rhombohedral SmTlTe2 (space group R-3m) by r2SCAN+rVV10 -> E_form -1.25 eV/atom
olivine-type Mg2GeSe4 by r²SCAN -> E_form -0.99 eV/atom
monoclinic CuOHF (space group P21/c) by r2SCAN+rVV10 -> E_form -1.33 eV/atom
hexagonal MgCsBr3 (space group P63/mmc) by r2SCAN+rVV10 -> E_form -1.91 eV/atom
orthorhombic CrAg2F5 (space group Immm) by r2SCAN+U -> E_form -2.15 eV/atom
monoclinic InMnCuTe3 (space group Cm) by r2SCAN+rVV10 -> E_form -0.39 eV/atom
monoclinic HfY15O24 (space group C2) by r²SCAN -> E_form -3.82 eV/atom
rhombohedral NbInO3 (space group R-3) by r2SCAN+rVV10 -> E_form -2.31 eV/atom
triclinic NH4FeBr3 (space group P1) by r2SCAN+U+rVV10 -> E_form -0.67 eV/atom
orthorhombic Y2SrO4 (space group Cmcm) by r²SCAN -> E_form -3.59 eV/atom
rhombohedral YScB2O6 (space group R-3) by r²SCAN -> E_form -3.31 eV/atom
orthorhombic CuK2Cl3 (space group Pnma) by r2SCAN+rVV10 -> E_form -1.74 eV/atom
orthorhombic In2SiO5 (space group Pnnm) by r²SCAN -> E_form -2.23 eV/atom
cubic Zr4C3N (space group Pm-3m) by r²SCAN -> E_form -1.28 eV/atom
orthorhombic InLaOSe2 (space group Aem2) by r²SCAN -> E_form -2.05 eV/atom
monoclinic FeNa4O3 (space group Cc) by r2SCAN+U -> E_form -1.52 eV/atom; vs measured: formation enthalpy -1206 kJ/mol (298 K, acid solution calorimetry)
Sr4Ta2O9 (space group P63/m) by r²SCAN -> E_form -3.27 eV/atom
orthorhombic ThCuKS3 (space group Cmcm) by r²SCAN -> E_form -1.69 eV/atom
La4IrO7 (space group C2/m) by r²SCAN -> E_form -3.15 eV/atom
tetragonal Sn2RbCl5 (space group I4/mcm) by r2SCAN+rVV10 -> E_form -1.53 eV/atom
tetragonal MgBiO2F (space group P4mm) by r2SCAN+rVV10 -> E_form -2.43 eV/atom
triclinic CaSb2F12 (space group P-1) by r2SCAN+rVV10 -> E_form -2.88 eV/atom
KScF4 (space group C2/m) by r²SCAN -> E_form -3.89 eV/atom
triclinic V2P4S13 (space group P-1) by r2SCAN+rVV10 -> E_form -0.52 eV/atom